Simulation summary

r²SCAN predicts that orthorhombic Hf-Rh-Ir compound Hf2RhIr (Cmcm, orthorhombic) has a 11 component of the elastic stiffness tensor in Voigt notation of 258 GPa, a 12 component of the elastic stiffness tensor in Voigt notation of 140 GPa, a 13 component of the elastic stiffness tensor in Voigt notation of 192 GPa, a 22 component of the elastic stiffness tensor in Voigt notation of 288 GPa, a 23 component of the elastic stiffness tensor in Voigt notation of 156 GPa and a 33 component of the elastic stiffness tensor in Voigt notation of 286 GPa.
r2SCAN+rVV10 gives trigonal HfNbTe4 (hafnium niobium telluride) (P-3m1, trigonal) a Nb local moment of 0.43 Bohr magnetons.
r²SCAN gives Hf2TiNi4Ge4 (Immm) a mean atoms-in-molecules (AIM) basin volume for Hf of 13.3 Å³, a mean atoms-in-molecules (AIM) basin volume for Ti of 11.3 Å³, a mean atoms-in-molecules (AIM) basin volume for Ni of 12.7 Å³ and a mean atoms-in-molecules (AIM) basin volume for Ge of 17.4 Å³.
r²SCAN predicts that tetragonal Cs3RuF7 (cesium ruthenium fluoride) (P4/mbm, tetragonal) has a me* (DOS) of 8.3 mₑ, an effective conduction band density of states (300 K) of 6e+20 cm^-3, a spacing of the two lowest conduction bands in the spin channel of the CBM of 0.00 eV, an energy separation to the opposite-spin conduction band minimum of 1.97 eV, a hole density-of-states effective mass of 19 mₑ and a valence-band effective DOS at 300 K of 2.1e+21 cm^-3.
r²SCAN predicts that orthorhombic Ba4Zn2Si21 (barium zinc silicide) (Ama2, orthorhombic) has a mean atoms-in-molecules (AIM) basin volume for Ba of 26.0 Å³, a mean atoms-in-molecules (AIM) basin volume for Zn of 17.1 Å³ and a mean atoms-in-molecules (AIM) basin volume for Si of 20.2 Å³.
r²SCAN predicts that Cs6NpO6 (R-3) has an in-plane (ab) electron effective mass of 1.9 mₑ and a me* along c of 1.2 mₑ.
r2SCAN+U gives orthorhombic TlRa2Cu2CmO7 (Pmm2, orthorhombic) a total magnetic moment of 0.00 μB per formula unit.
r²SCAN gives monoclinic AgCuOS (P2_1/m, monoclinic) a 46 component of the elastic stiffness tensor in Voigt notation of -0.5 GPa.
r²SCAN gives hexagonal BaZnBe2O4 (barium zinc beryllium oxide) (P-62c, hexagonal) a nearest-neighbour Be–O distance of 1.62 Å, a nearest-neighbour Zn–O distance of 1.87 Å and a nearest-neighbour Ba–O distance of 2.77 Å.
r²SCAN gives trigonal Ba2NiCu3Si2 (barium nickel copper silicide) (P3m1, trigonal) an imaginary part of the dielectric constant due to interband transitions at 0.5 eV of 28, an imaginary part of the dielectric constant due to interband transitions at 0.75 eV of 23, an imaginary part of the dielectric constant due to interband transitions at 1 eV of 24, an imaginary part of the dielectric constant due to interband transitions at 1.25 eV of 18, an imaginary part of the dielectric constant due to interband transitions at 1.5 eV of 15 and an imaginary part of the dielectric constant due to interband transitions at 2 eV of 9.5.
r²SCAN gives Mg2Pt3Ga2 (R-3m) a nearest-neighbour Pt–Ga distance of 2.53 Å and a nearest-neighbour Mg–Pt distance of 2.76 Å.
r2SCAN with spin–orbit coupling predicts that trigonal YMgNpO6 (yttrium magnesium neptunium oxide) (P-31c, trigonal) has a r2SCAN band gap with spin-orbit coupling of 0.99 eV.
r²SCAN predicts that orthorhombic Ta-Nb-W compound TaNb3W4 (Pmmm, orthorhombic) has an imaginary part of the dielectric constant due to interband transitions at 0.5 eV of 35, an imaginary part of the dielectric constant due to interband transitions at 0.75 eV of 26, an imaginary part of the dielectric constant due to interband transitions at 1 eV of 23, an imaginary part of the dielectric constant due to interband transitions at 1.25 eV of 22, an imaginary part of the dielectric constant due to interband transitions at 1.5 eV of 24 and an imaginary part of the dielectric constant due to interband transitions at 2 eV of 17.
r²SCAN predicts that Sr2Pt4ZnGa3 (P-4m2) has a plasma frequency of 4.50 eV, a Fermi velocity vF (rms) of 5.70 ×10⁵ m/s, a ρλ of 14.6 ×10⁻¹⁶ Ω m², a lowest plasma frequency ωp of 3.60 eV, a maximum Drude plasma frequency of 4.88 eV and a ρλ along the most favorable axis of 11.9 ×10⁻¹⁶ Ω m².
r²SCAN gives tetragonal Ti-Ru-Pd compound Ti3RuPd4 (P4/mmm, tetragonal) a L* of 77, a redness (a*) of 2, a CIELAB b* of -3 and a C* of 4.
r²SCAN predicts that orthorhombic La2WO6 (lanthanum tungsten oxide) (P2_12_12_1, orthorhombic) has a V/N of 14.9 Å^3/atom. Experimentally, La2WO6 (Pmn21) has a volume of 15.04 Å³/atom (298 K, diffraction).